DFT results

BEEF-vdW predicts that monoclinic S4TiV (P2/m, #10) (remark: doubtful: it relaxed to a cell whose proportions differ from the given one's by over 8%) has a DOS near E_F (about ±0.2 eV) of 0.461 states/eV per atom, a DOS spin polarization near E_F of 77.72 % and a highest spin moment of any atom of 1.006 μ_B. r²SCAN+rVV10 predicts that rhombohedral S2Se2SnW (R3m, #160) has an E_form of -0.38 eV/atom. In the lab, unstrained MnPd (P4/mmm) shows a volume of 14.84 Å³/atom (diffraction). rSCAN predicts that L10 MnPd (uniaxially strained by +2% along [001]) has a volume per atom of 14.9 Å³/atom. PBEsol gives orthorhombic CHf2N3Nb2 (Pmm2, #25) a calculated energy gap of 0.00 eV. In experiments on unstrained SrTiN2 (P4/nmm), the band gap is 1.63 eV (polycrystal, optical absorption edge). MS2 gives SrTiN2 (R-3m) (on the lattice of SrHfN2) a calculated minimum direct band gap of 0.924 eV. rev-vdW-DF2 predicts that trigonal HgSe2Sn2Te (P3m1, #156) (same cell size and shape as PbSn2Se2Te) (remark: doubtful: a control may not isolate what it is meant to, or may not be quite as described) has a calculated energy gap of 0.00 eV. In experiments on AgCN (R3m), the formation enthalpy is 146 kJ/mol (298 K). SevenNet-l3i5+D3(BJ) (machine-learned potential) gives hexagonal AgCN (P6mm, #183) an E_form of 0.50 eV/atom. HSE06 predicts that InAl4SbAs4 (R3m) (+1% biaxial strain in the (11-20) plane, other dimensions held) has an average nearest-neighbor distance of 2.513 Å, a shortest Sb nearest-neighbour distance of 2.611 Å and a distance from antimony to the furthest atom in its first coordination sphere of 2.683 Å. r2SCAN predicts that Au3Rh (Pm-3m) (remark: without LO-TO splitting) has a highest-frequency Γ mode without LO–TO splitting of 172 cm⁻¹. r²SCAN+SOC predicts that B2 CoHf (Pm-3m, #221) (remark: not the ground state) has a magnetic moment of 0.49 μ_B/atom. HSE06 gives rhombohedral MgNZr2 (R-3m, #166) a DOS near E_F (about ±0.2 eV) of 0.491 states/eV per atom and an average Fermi velocity of 3.893 10⁵ m/s. GAM gives rhombohedral CuNi2PdSc4 (R-3m, #166) a DOS near E_F (about ±0.2 eV) of 0.753 states/eV per atom.